Calculated properties

When Ga₃NiTa₂ (P6₃/mmc, hexagonal) is calculated with r2SCAN, the average volume per atom is 14.4 Å³/atom. We ran r2SCAN on SnZnZr₄ (P4/mcc, tetragonal) and found that its average volume per atom is 21.6 Å³/atom. We ran r2SCAN on LaMg3Pd2 (P6/mmm) and found that its average volume per atom is 21.3 Å³/atom. When Pd₃IrLa₂Sb₄ (P-4m2, tetragonal) is calculated with r2SCAN, the average volume per atom is 22.7 Å³/atom. We ran r2SCAN+U on Cr₂AcYO₈ (F222, orthorhombic) and found that its average volume per atom is 14.6 Å³/atom. When C₅H₅ClN₄ (Cmce, orthorhombic) is calculated with r2SCAN+rVV10, the average volume per atom is 10.9 Å³/atom. As measured, it has a volume of 11.48 Å³/atom (298 K, diffraction). We ran r2SCAN+rVV10 on HgLiNaTe₂ (C2/m, monoclinic) and found that its average volume per atom is 29.3 Å³/atom. When Nb2V3Fe (P63/mmc) is calculated with r2SCAN, the average volume per atom is 14.6 Å³/atom. When InS (Immm, orthorhombic) is calculated with r2SCAN+rVV10, the average volume per atom is 26.0 Å³/atom. Measurements on InS (Pnnm) find a volume of 23.29 Å³/atom (diffraction). We ran r2SCAN on YScMgRu (P4mm) and found that its average volume per atom is 22.1 Å³/atom. We ran r2SCAN on Ir₆RhCo₅ (Immm, orthorhombic) and found that its average volume per atom is 12.9 Å³/atom. We ran r2SCAN on Ga₃Nd₅ (I4/mcm, tetragonal) and found that its average volume per atom is 28.3 Å³/atom. We ran r2SCAN+rVV10 on Y₅BTe₄ (I4, tetragonal) and found that its average volume per atom is 27.3 Å³/atom. We ran r2SCAN+rVV10 on BiPbLiCl₆ (P-31c, trigonal) and found that its average volume per atom is 27.1 Å³/atom. We ran r2SCAN+rVV10 on La₆SbSe₅ (C2/m, monoclinic) and found that its average volume per atom is 29.2 Å³/atom. When PaTl₂Li₂Se₄ (C2/m, monoclinic) is calculated with r2SCAN+rVV10, the average volume per atom is 26.0 Å³/atom. We ran r2SCAN on Zn₁₆PdHf₂ (R3m, rhombohedral) and found that its average volume per atom is 14.6 Å³/atom. We ran r2SCAN+rVV10 on BaLa5P6 (C2/m) and found that its average volume per atom is 28.7 Å³/atom. When GaRu₆V₅ (Cmmm, orthorhombic) is calculated with r2SCAN, the average volume per atom is 13.4 Å³/atom. We ran r2SCAN on ThNa₂K₂O₄ (C2/m, monoclinic) and found that its average volume per atom is 18.6 Å³/atom. We ran r2SCAN+U on NH₄NiGa₂(PO₄)₃·2H₂O (C2/c, monoclinic) and found that its average volume per atom is 9.8 Å³/atom. When CeCuGe2 (Cmcm) is calculated with r2SCAN, the average volume per atom is 19.6 Å³/atom. We ran r2SCAN on TmP5O14 (C2/c) and found that its average volume per atom is 12.6 Å³/atom. In the lab, TmP5O14 (C2/c) shows a volume of 12.58 Å³/atom (diffraction). We ran r2SCAN on ZnNiAs (F-43m, cubic) and found that its average volume per atom is 14.8 Å³/atom.